Computed values

According to PBEsol, Cs2CoS2F in P-3m1, #164 (uniaxial [0001] strain of +1.5%) (remark: doubtful) has a static dielectric constant of 13.9.
In the lab, Si0.4Ge0.6 (alloy, amorphous) shows an optical gap of 1.41 eV (film, hydrogenated alloy). At the CAM-B3LYP level, Ge3Si2 in R-3m, #166 (biaxially strained by +1.5% in the (0001) plane) shows a theoretical band gap of 3.42 eV.
According to PET-MAD-S 1.6 (machine-learned potential), Ga2Al2PAs3 in P3m1, #156 has a volume of 22.3 Å³ per atom.
As measured, unstrained Ta2O5 (Amm2) has a band gap of 4.0 eV (powder, diffuse reflectance). According to HSE03, Ta2O5 (tantalum pentoxide) in Pmmn, #59 (biaxially strained by -1% in the (001) plane) has a theoretical smallest direct gap of 4.463 eV.
At the SCAN level, Ga3P2As in I-4m2, #119 (at the lattice parameters of Al3P2As) shows a theoretical smallest direct gap of 1.658 eV.
At the LDA level, MgAg2Al2 in C2/m, #12 ((001) in-plane biaxial strain of +3.6%, no out-of-plane cell relaxation) (remark: doubtful) shows an energy relative to the unstrained cell of 31.66 meV/atom.
At the HISS level, TaZnAl2 in I-4m2, #119 shows a bulk modulus of 140 GPa.
At the BEEF-vdW level, ScTiW4 in F-43m shows a lowest optical phonon at the zone centre (negative if imaginary) of 118.6 cm⁻¹.
According to PBEsol, SrRu3Ga2 in P6/mmm, #191 has a density of 8.475 g/cm³, a mean distance to the nearest neighbour of 2.658 Å, a lattice constant a of 5.450 Å, a lattice constant c of 4.039 Å and a mean distance from the Ru site to its 8 nearest neighbours of 2.643 Å.
According to r²SCAN, Al2B3N4As in Imm2, #44 (at the lattice parameters of Al2B3N4P) has a mean distance to the nearest neighbour of 1.748 Å and a mean distance from the As site to its 4 nearest neighbours of 1.947 Å.
According to LDA, Hg4SSeTe2 in I-42m has a volume of 30.0 Å³ per atom.
According to PBEsol, Mg2Cu6B in Fm-3m has a volume of 12.3 Å³ per atom.
At the HSE06 level, LaRhGe3 in I4mm, #107 shows a formation energy of -0.89 eV per atom.
According to SevenNet-l3i5 (machine-learned potential), LaTiPd2Zn in I-4m2, #119 has a lowest optical phonon at the zone centre (negative if imaginary) of 68.70 cm⁻¹.
According to PET-OMat-S (machine-learned potential), CsRhSe2 in R-3m has a lowest optical phonon at the zone centre (negative if imaginary) of 51.02 cm⁻¹, a mean lattice thermal conductivity at 300 K of 2.494 W/(m K), a lattice thermal conductivity across the c axis at 300 K of 3.146 W/(m K), a lattice thermal conductivity along the c axis at 300 K of 1.189 W/(m K) and a mean lattice thermal conductivity at 300 K with a single isotope of each element of 2.512 W/(m K).
According to LDA, Cu2TlAlSe2S2 in P1, #1 (remark: doubtful: the gap is so narrow that the bands may be crossed or inverted) has a theoretical band gap of 0.08 eV.